Simulation summary

DFT (r2SCAN) gives gold on the iridium site in tetragonal Zn8Ir4Ca (#139) (25% Au) a cell parameter a of 8.654 Å, a length of lattice vector c of 5.554 Å, an average distance from the impurity site to the 10 nearest atoms of 2.705 Å and a change in cell volume per atom of 2.149 %.

DFT (r2SCAN) gives aluminum on the zinc site (site 1 of 2) in triclinic Zn2Cd4STe5 (#1) (1 in 6) a cell parameter a of 4.471 Å, a lattice parameter b of 8.906 Å, a length of lattice vector c of 9.999 Å, an average distance from the impurity site to the 4 nearest atoms of 2.677 Å and a change in cell volume per atom of 1.181 %.

DFT (r2SCAN) predicts that Se substituting for S (site 2 of 6) in MgCd5S6 (P3m1) (1 in 18) has a cell parameter a of 4.150 Å, a length of lattice vector c of 20.22 Å, an average distance from the impurity site to the 4 nearest atoms of 2.633 Å and a change in cell volume per atom of 0.734 %.

DFT (r2SCAN) predicts that orthorhombic PbBa2 (#62) has a cell parameter a of 8.857 Å, a lattice parameter b of 5.743 Å, a length of lattice vector c of 10.70 Å, a crystal density of 5.882 g/cm³, a mean nearest-neighbour distance of 3.549 Å and a shortest interatomic distance of 3.513 Å. As measured, it has a = 8.651, b = 5.691, c = 10.618 Å (diffraction, on the paper's own axes).